silver strontium phosphide Ag$_{4}$SrP$_{2}$ [R-3m, No. 166] by hybrid DFT (HSE06) (remark: without LO-TO splitting) => highest-frequency Γ mode without LO–TO splitting 236 cm^-1
Ba3CaFe2O9 [P-3m1] by DFT (PBEsol) => lattice parameter along the a axis 5.627 Å, unit cell dimension c 6.997 Å, crystal density 6.125 g/cm^3, mean distance to the closest neighbouring atom 2.046 Å
Ga2 Po1 Te4 [I4/m, No. 87] by DFT (r2SCAN) (remark: doubtful) => hole effective mass m$_{h}$* harmonically averaged over directions 1.053 m_e
zinc-blende CdTe [F-43m], +2% biaxial strain in the (110) plane by DFT (PBEsol) => V/N 34.9 A^3/atom; vs experiment: unstrained CdTe (F-43m): volume 34.01 Å³/atom (diffraction)
Ba2Mg2SiGe [Pmc21] by TASK => electron band mass 0.88 m_e
S1 Se2 Sr3 [P-3m1, No. 164] by DFT (r2SCAN) => electron band mass 0.40 m_e
full-Heusler TiCo$_{2}$Ge, ε$_{biax}$ = +1% in the (110) plane by SCAN => magnetic moment per atom 0.50 μB/atom; vs experiment: unstrained TiCo2Ge (Fm-3m): saturation moment per atom 0.5 μB (low temperature compared to Tc, SQUID magnetometry)
tantalum niobium carbide Ta$_{5}$NbC$_{3}$ [P3m1, No. 156] by AM05 => average DOS within approximately ±0.2 eV of the Fermi level 0.247 states/eV per atom
MgCN$_{2}$ (magnesium cyanamide) [R-3m, No. 166], ε_[11-20] = -3%, uniaxial by DFT (PBEsol) => lowest zone-center optical phonon frequency (negative if imaginary) 252.9 cm^-1, mean κ$_{lat}$ (T = 300 K) 26.09 W m-1 K-1, lattice contribution to the thermal conductivity normal to the c axis at 300 K 24.82 W m-1 K-1, orientation-averaged phonon thermal conductivity at 300 K for isotopically pure material 26.90 W m-1 K-1
Mo-Ru compound MoRu [Pmma, No. 51] by PET-OMAD-S (machine-learned potential) => Voigt–Reuss–Hill shear modulus 103.0 GPa, modulus of elasticity (Hill average) 275.8 GPa, Poisson's ratio (Voigt–Reuss–Hill average) 0.339, longitudinal wave velocity of the polycrystalline aggregate 6.080 km s⁻¹, v$_{t}$ (polycrystal) 2.998 km s⁻¹, Debye temperature (elastic) 413.0 K
white tin (tin), ε_[100] = -3.6%, uniaxial by DFT (r2SCAN) => average DOS within approximately ±0.2 eV of the Fermi level 0.438 states/eV per atom, average v$_{F}$ 13.44 10⁵ m/s, Drude ħω_p (rms average over x, y and z) 9.153 eV, product of resistivity and electron mean free path, averaged over directions 8.580 10⁻¹⁶ Ω m², stress along the uniaxial loading direction (positive for tension) -1.108 GPa
BaSr2In4O9 [R32] by vdW-DF-cx (remark: doubtful: it includes the strain energy of another functional's geometry) => ΔE$_{f}$ -2.18 eV/atom
La-Y-Cu-In compound LaYCu$_{2}$In$_{6}$ [Amm2, No. 38] by MACE-MPA-0 (machine-learned potential) => ΔE$_{f}$ -0.31 eV/atom
Ag1 Au5 Nb1 S8 Ta1 [P-4m2, No. 115] by DFT (r2SCAN) => electron band mass 0.28 m_e
W-Nb compound W$_{3}$Nb [Cmcm, No. 63] by DFT (PBEsol) => Debye temperature (elastic) 374.1 K
molybdenum germanide MoGe [P2$_{1}$3, No. 198] by hybrid DFT (HSE06) => lowest zone-center optical phonon frequency (negative if imaginary) 58.17 cm^-1